First-principles data

Co4GaSe8 in I-4m2, S substituting for Se (4-fold site), 1 in 16
functional: r²SCAN
substitution energy E_sub: -0.26 eV

Ga₅PAs₄ (100) in Imm2, no. 44, film thickness 7.9 Å
functional: HSE06@PBE
theoretical bandgap energy: 1.70 eV
experimental value: bulk Ga5PAs4 (alloy, F-43m): band gap = 1.62 eV (300 K)

monoclinic Y₂O₃, Cd_Y (site 1 of 3), site fraction 1/18
functional: HSE
remark: doubtful: it includes the strain energy of another functional's geometry
substitution energy E_sub: 9.01 eV

LiRaAgAs₂ in I-4m2, no. 119, neutral Ag_Li, supercell of 25 atoms
functional: MS-B86bl
remark: doubtful: the average over energy may be far from the value at the Fermi level itself, and can even change the other way
average DOS within approximately ±0.4 eV of the Fermi level: 0.239 states/eV per atom

Sr₂TiCrO₆ in Fm-3m, no. 225, S_O, site fraction 1/24
functional: HSEsol
net spin magnetic moment per cell: 8 μB
maximum spin magnetic moment on a single atom: 1.780 μB

Y₂Rh₃Au in R-3m, no. 166
functional: r²SCAN
average DOS within approximately ±0.4 eV of the Fermi level: 0.740 states/eV per atom

SrMg₂As₂ (10-11) in P-3m1, no. 164, film thickness 13.5 Å
functional: rSCAN
remark: doubtful: it includes the strain energy of another functional's geometry
surface energy σ: 0.55 J/m2

SrYSb in I4/mmm, no. 139, P_Sb, 10% P-doped
functional: r²SCAN
average DOS within approximately ±0.4 eV of the Fermi level: 0.918 states/eV per atom